Calculated properties

AgBiS2 [Fd-3m] by HSE06 → calculated minimum direct band gap 2.27 eV, mass per unit volume 7.05 g/cm3, E_hull (compound itself excluded from the hull) 23 meV per atom [measured: AgBiS2 (matildite, P-3m1): density 6.9 g/cm³ (measured density)]
RbLuO2 [R-3m] by an optimally tuned hybrid (PBE-based) → optimally tuned α_SR 27.2 %, spread Ω of the Wannier function used in the optimal tuning 1.30 Å²
TeO2 [Pca2_1] by r2SCAN → volume 16 A^3/atom [measured: TeO2 (P41212): volume 14.66 Å³/atom (diffraction)]
Al3RhO6 [P-1], no spin by r2SCAN+rVV10 → calculated minimum direct band gap 2.53 eV
ZnIr2Te4 [Fd-3m] by HSE06 → calculated minimum direct band gap 1.37 eV
TlAuUNTe [P4/nmm] by r2SCAN → heat of formation -0.9 eV/atom
CdInAsS [R3m] by r2SCAN → heat of formation -0.6 eV/atom
Na5Cu2Ni3O10 [P-1] by r2SCAN+U → heat of formation -1.3 eV/atom